{"formula": "L12 Mg₃In", "sg": "Pm3̄m", "xc": "PET-MAD-S 1.6 (machine-learned potential)", "remark": "without LO-TO splitting", "highest-frequency Γ mode without LO–TO splitting [cm-1]": 249}
{"formula": "SrZrO₃ (strontium zirconium oxide)", "sg": "P4mm", "case": "under 9 GPa", "xc": "GW (G0W0@PBE)", "computed energy gap [eV]": 5.07}
{"formula": "CoPt₃Si₄", "sg": "Pm", "xc": "DFT (r2SCAN)", "lattice constant a [Å]": 5.402, "length of lattice vector b [Å]": 3.530, "lattice parameter c [Å]": 5.925, "crystal density [g/cc]": 11.12, "average nearest-neighbor distance ⟨d_NN⟩ [Å]": 2.354, "conventional unit cell angle β [degrees]": 90.39}
{"formula": "BaCaTi₂O₆", "sg": "P4/mmm", "xc": "DFT (PBEsol)", "volume per atom [Å3/atom]": 11.9}
{"formula": "Ge₂SSe", "sg": "Pmn2₁", "xc": "DFT (PBEsol)", "remark": "doubtful", "conduction-band effective mass [mₑ]": 0.26}
{"formula": "WSnS₄", "sg": "Cmmm", "xc": "PET-OMat-S (machine-learned potential)", "remark": "doubtful: it relaxed to a cell whose proportions differ from the given one's by over 8%; without LO-TO splitting", "highest-frequency Γ mode without LO–TO splitting [cm-1]": 351}
{"formula": "AuNiO2", "sg": "P63/mmc", "xc": "DFT-LDA", "DOS within ~0.2 eV of E_F [states/eV per atom]": 0.625, "electron spin polarization in an energy window around E_F [%]": 39.20, "max. atomic spin moment m_s [μ_B]": 0.386}
{"formula": "SnZnTe₂", "sg": "R3̄m", "xc": "DFT-LDA", "ΔE_f [eV/atom]": -0.19}
{"formula": "Pt (platinum)", "sg": "Fm3̄m", "xc": "DFT (PBE)", "volume per atom [Å3/atom]": 15.6, "experiment": "volume 15.08 Å³/atom (diffraction)"}
{"formula": "BaO₆BrCl", "sg": "Cc", "case": "(010) in-plane biaxial strain of +0.8%", "xc": "DFT (PBEsol)", "remark": "doubtful", "hole eff. mass (directional harmonic avg.) [mₑ]": 6.051}
{"formula": "MnCdCu₄Si₂Se₈", "sg": "Pm", "xc": "hybrid DFT (HSE06)", "max. atomic spin moment m_s [μ_B]": 4.446}
{"formula": "Bi₂TeI", "sg": "R3̄m", "case": "(0001) in-plane biaxial strain of +1.5%", "xc": "PBE+D3(BJ)", "computed energy gap [eV]": 0.00}
{"formula": "Cu₄Sc₃GaO₈", "sg": "P3̄m1", "xc": "DFT (PBEsol)", "conduction-band effective mass [mₑ]": 0.57}
{"formula": "ScAlO₃ (scandium orthoaluminate)", "sg": "R3", "case": "(0001) in-plane biaxial strain of -0.5%", "xc": "PET-MAD-S 1.6+D3(BJ) (machine-learned potential)", "total energy per atom referenced to zero strain [meV atom⁻¹]": 0.724, "mean in-plane normal stress in the tension-positive convention [GPa]": -2.361}
{"formula": "Ga₃PAs₂", "sg": "I4̄m2", "xc": "DFT (PBEsol)", "remark": "without LO-TO splitting", "highest-frequency Γ mode without LO–TO splitting [cm-1]": 347}
{"formula": "K₂MnP₂O₇", "sg": "P4̄2₁m", "xc": "PBE+U", "total magnetic moment per atom [μB/atom]": 0.00}
{"formula": "CuInI₄", "sg": "P2/m", "xc": "PET-OMAD-S+D3(BJ) (machine-learned potential)", "volume per atom [Å3/atom]": 29.4}
{"formula": "Zn₂SSe", "sg": "P3m1", "case": "(0001) in-plane biaxial strain of +0.75%", "xc": "HSE06@PBE", "computed energy gap [eV]": 2.55}
{"formula": "Zr₃TiZn₈", "sg": "R3m", "case": "+1.5% [0001] uniaxial strain", "xc": "CHGNet 0.3.0 (machine-learned potential)", "total energy per atom referenced to zero strain [meV atom⁻¹]": 0.662, "uniaxial stress (+ tensile, − compressive) [GPa]": 0.869}
{"formula": "LiScAuSn", "sg": "F4̄3m", "xc": "DFT (PBEsol)", "remark": "without LO-TO splitting", "highest-frequency Γ mode without LO–TO splitting [cm-1]": 340}
{"formula": "α-germanium(II) selenide", "xc": "hybrid DFT (HSE06)", "computed lowest direct band-gap energy E_dir [eV]": 1.454, "experiment": "smallest direct gap 1.21 eV (orthorhombic layered, 300 K, photoreflectance)"}
{"formula": "Ag₂Ni₃Sn₂", "sg": "C2/m", "case": "-1.5% [010] uniaxial strain", "xc": "rSCAN", "DOS within ~0.2 eV of E_F [states/eV per atom]": 0.558, "total energy per atom referenced to zero strain [meV atom⁻¹]": 0.787, "uniaxial stress (+ tensile, − compressive) [GPa]": -1.060}
{"formula": "RhCo", "sg": "R3̄m", "xc": "DFT (PBE)", "ΔE_f [eV/atom]": 0.07}
{"formula": "ZnMg2N2", "sg": "P-3m1", "xc": "DFT (PBE)", "crystal density [g/cc]": 4.063, "average nearest-neighbor distance ⟨d_NN⟩ [Å]": 2.138, "lattice constant a [Å]": 3.485, "lattice parameter c [Å]": 5.517, "avg. NN distance at the Zn site (6 neighbors) [Å]": 2.430}
{"formula": "TiTa₂NbN₄", "sg": "P2/m", "xc": "PET-OMAD-S (machine-learned potential)", "volume per atom [Å3/atom]": 10.2}
{"formula": "NaLiV₂O₆", "sg": "C2/c", "xc": "DFT (PBEsol)", "volume per atom [Å3/atom]": 13.5, "experiment": "volume 13.27 Å³/atom (diffraction)"}
{"formula": "BiScO₃ (bismuth scandium oxide)", "sg": "R3m", "xc": "DFT (PBEsol)", "ΔE_f [eV/atom]": -2.42}
{"formula": "ZrSi₃C₄", "sg": "P3m1", "xc": "GFN1-xTB (tight binding)", "C44 [GPa]": -16.48}
{"formula": "α-trisilicon tetranitride", "sg": "P31c", "case": "-0.5% [112̄0] uniaxial strain", "xc": "DFT (PBEsol)", "lattice constant a [Å]": 7.773, "lattice parameter c [Å]": 5.641, "crystal density [g/cc]": 3.168, "average nearest-neighbor distance ⟨d_NN⟩ [Å]": 1.731, "shortest N–neighbor distance in the first coordination shell [Å]": 1.725, "longest N bond length in the first coordination shell [Å]": 1.753, "experiment": "unstrained Si3N4 (α, P31c): a = 7.818, c = 5.591 Å (single crystal, X-ray diffraction), density 3184 kg/m³"}
{"formula": "Cd2Mn2SeTe3", "sg": "P3m1", "case": "+1.5% uniaxial strain along [1-100]", "xc": "PET-OMat-S (machine-learned potential)", "volume per atom [Å3/atom]": 25.7}
{"formula": "Mg₂AsI", "sg": "R3m", "case": "-3% [112̄0] uniaxial strain", "xc": "MACE-MPA-0 (machine-learned potential)", "total energy per atom referenced to zero strain [meV atom⁻¹]": 3.816, "uniaxial stress (+ tensile, − compressive) [GPa]": -1.250}
{"formula": "H₂SO₃", "sg": "P1", "xc": "PET-OMAD-S+D3(BJ) (machine-learned potential)", "volume per atom [Å3/atom]": 10.9}